Calculated properties

| Compound | Space group | Case | Method | Remark | Result | measured |
|---|---|---|---|---|---|---|
| Ba2SnPbO6 | P4/mmm, #123 | 1 + 1 superlattice | PBEsol | - | volume 14.8 Å³/atom | - |
| Pd2Pt2NiCu3 | P4/mmm, #123 | 2 + 2 superlattice | EAM (force field) | - | bulk modulus 169 GPa | - |
| BaLiCuO2 | Imma, #74 | 1 + 1 superlattice | rigid-ion Morse (force field) | doubtful: it relaxed to a cell whose proportions differ from the given one's by over 8% | volume 16.2 Å³/atom | - |
| MnFeNi4GaSi | P4/mmm | 3 + 3 superlattice | r2SCAN | doubtful: it relaxed to a cell whose proportions differ from the given one's by over 8% | calculated band gap 0.00 eV | - |
| Co2PtPdCuSi | Pmm2, #25 | 3 + 3 superlattice | PBEsol | - | volume 13.9 Å³/atom | - |
| Sc2Al | P63/mmc | - | r2SCAN | - | density of states within about 0.4 eV of the Fermi level 1.038 states/eV per atom | - |
| Hf3Zr3PtPd | R3, #146 | 1 + 1 superlattice | LDA | doubtful: it includes the strain energy of another functional's geometry | formation energy -0.44 eV/atom | - |
| TiS | P-6m2, #187 | - | WC | - | density of states within about 0.4 eV of the Fermi level 0.361 states/eV per atom | - |
| BaPb2 | P-3m1, #164 | - | r2SCAN | - | volume 38.0 Å³/atom | - |
| PdPtNi2Ge2 | P2_1/m, #11 | 2 + 2 superlattice | PET-OMat-S (machine-learned potential) | - | volume 13.9 Å³/atom | - |
| InAlSe3 | R3m, #160 | - | LDA | doubtful: it includes the strain energy of another functional's geometry | formation energy -0.68 eV/atom | - |
| WBC | P2/c, #13 | 2 + 2 superlattice | r²SCAN+SOC | - | formation energy 0.20 eV/atom | - |
| PuGa2 | P6/mmm, #191 | - | PBEsol+SOC | - | density of states within about 0.4 eV of the Fermi level 1.741 states/eV per atom; largest spin moment on one atom 4.740 μB; largest orbital moment on one atom, in size 2.166 μB | - |
| Pt4NiCu3 | P4/mmm | - | PBEsol | - | density of states within about 0.4 eV of the Fermi level 1.044 states/eV per atom; spin polarisation near the Fermi level -15.57 %; largest spin moment on one atom 0.791 μB; magnetocrystalline anisotropy (positive for an easy axis) -0.204 meV/atom; magnetocrystalline anisotropy per volume (positive for an easy axis) -2.486 MJ/m³; orbital moment of the most magnetic element 0.031 μB | - |
| Sc2C | P-3m1 | - | MS2 | doubtful: it includes the strain energy of another functional's geometry | formation energy -0.49 eV/atom | - |
| MoPt2 | Immm, #71 | - | LDA | doubtful: it includes the strain energy of another functional's geometry | formation energy -0.40 eV/atom | - |
| PbSe2 | I4/mcm, #140 | - | HSE06 | - | calculated band gap 0.21 eV | - |
| Mo2CoPt | I4/mmm, #139 | - | LAK | - | volume 14.5 Å³/atom | - |
| simple hexagonal Sn | - | - | HSE06 | - | calculated band gap 0.00 eV | Sn (α): band gap = 0.0 eV (0 K, direct) |
| Pd2AgAl | P4/mmm, #123 | - | r2SCAN | - | density of states within about 0.4 eV of the Fermi level 0.280 states/eV per atom | - |
| defect chalcopyrite HgGa2S4 | - | - | PBEsol | - | volume 22.2 Å³/atom | volume = 22.21 Å³/atom (diffraction) |
| ordered TaTeSe1.5S1.5 | C2, #5 | 2 + 2 superlattice | HSE06 | - | volume 23.4 Å³/atom | - |
| full-Heusler Fe2TiGe | Fm-3m | - | PET-OMat-S+D3(BJ) (machine-learned potential) | - | volume 11.7 Å³/atom | - |
| Pb2Bi2S5 | - | nanosheet, two layers, turned 180°, S over a deeper S | HSE06 | - | calculated smallest direct gap 1.299 eV | - |